DFT results

Task: estimate the PBE+U result for ScCd2NbO6 (P4/mmm) (remark: doubtful).
Answer: DOS within ~0.2 eV of EF 0.034 states/eV per atom

Q: What does PW91 give for Cs2PtAuO6 (Fm-3m)?
A: The DOS within ~0.2 eV of EF is 1.249 states/eV per atom.

Q: What does DFT-LDA give for WHfS3Te (P3m1) (pressure: 1 GPa)?
A: The DOS within ~0.2 eV of EF is 0.426 states/eV per atom.

Q: What does DFT (PBE) give for MoC (P6_3/mmc) (using the MoN cell parameters)?
A: The DOS within ~0.2 eV of EF is 0.354 states/eV per atom and the mean Fermi velocity ⟨vF⟩ is 3.708 10⁵ m/s.

Q: What does DFT (PBE) give for HfVAsP (Imm2)?
A: The DOS within ~0.2 eV of EF is 0.632 states/eV per atom, the mean Fermi velocity ⟨vF⟩ is 2.038 10⁵ m/s, the spin polarization around the Fermi energy is -22.51 % and the highest spin magnetic moment among all atomic sites is 0.550 μB.

Q: What does RPBE give for NiSi (P6_3/mmc) (atoms initially in the NiAs-type arrangement)?
A: The DOS within ~0.2 eV of EF is 0.464 states/eV per atom, the mean Fermi velocity ⟨vF⟩ is 6.725 10⁵ m/s and the total-energy difference E − E_P213 is 41.20 meV atom⁻¹.

Q: What does DFT (PBEsol) give for PtNiSi2 (Pmn21) (+2.4% uniaxial strain along [100])?
A: The DOS within ~0.2 eV of EF is 0.258 states/eV per atom, the strain energy Es is 3.482 meV atom⁻¹ and the axial stress under uniaxial loading (tensile positive) is 3.613 GPa.

Task: estimate the DFT (PBE) result for TiWNi4 (C2/m) (-2% biaxial strain in the (010) plane).
Answer: DOS within ~0.2 eV of EF 0.641 states/eV per atom, strain energy Es 8.625 meV atom⁻¹ and direction-averaged in-plane stress σip (positive for tension) -4.941 GPa

Q: What does WC give for NbCrN2 (Pmm2) (uniaxial strain ε = -1.2% along [001])?
A: The DOS within ~0.2 eV of EF is 0.448 states/eV per atom, the mean Fermi velocity ⟨vF⟩ is 2.776 10⁵ m/s, the strain energy Es is 2.419 meV atom⁻¹ and the axial stress under uniaxial loading (tensile positive) is -6.977 GPa.

Q: What does LDA+U give for Pb2CuO2Cl2 (I4/mmm) (using the Ca2CuO2Cl2 cell parameters)?
A: The DOS within ~0.2 eV of EF is 0.122 states/eV per atom.

Task: estimate the DFT (PBEsol) result for LiAuSb (P4/nmm) (ε_biax = -3% in the (100) plane).
Answer: DOS within ~0.2 eV of EF 0.464 states/eV per atom, strain energy Es 10.70 meV atom⁻¹ and direction-averaged in-plane stress σip (positive for tension) -2.667 GPa

Q: What does DFT (PBE) give for Pt?
A: The DOS within ~0.2 eV of EF is 1.884 states/eV per atom, the mean Fermi velocity ⟨vF⟩ is 4.061 10⁵ m/s, the modulus of rigidity (Hill average) is 58.68 GPa, the Young's modulus (Voigt–Reuss–Hill average) is 163.3 GPa, the c11 is 311.2 GPa and the c12 is 220.0 GPa.
In experiments on it, the shear modulus is 64 GPa (approximate, sample dependent), the Young's modulus is 171 GPa (fcc, 293 K, static), the C11 is 346.7 GPa (cubic, single crystal) and the C12 is 245.8 GPa (single crystal, 300 K, inelastic X-ray scattering).

Task: estimate the SCAN result for Sc3CdC (Pm-3m).
Answer: DOS within ~0.2 eV of EF 1.110 states/eV per atom

Q: What does DFT (PBE) give for rock-salt HfN?
A: The DOS within ~0.2 eV of EF is 0.299 states/eV per atom and the mean Fermi velocity ⟨vF⟩ is 11.04 10⁵ m/s.

Q: What does DFT (PBE) give for Pd6GeBi (R-3m) (ε_biax = +3% in the (0001) plane)?
A: The DOS within ~0.2 eV of EF is 0.611 states/eV per atom, the strain energy Es is 18.31 meV atom⁻¹ and the direction-averaged in-plane stress σip (positive for tension) is 5.814 GPa.

Q: What does DFT (PBE) give for GaAl3 (C2/m) (ε_biax = -1.5% in the (001) plane)?
A: The DOS within ~0.2 eV of EF is 0.402 states/eV per atom, the strain energy Es is 1.535 meV atom⁻¹ and the direction-averaged in-plane stress σip (positive for tension) is -0.860 GPa.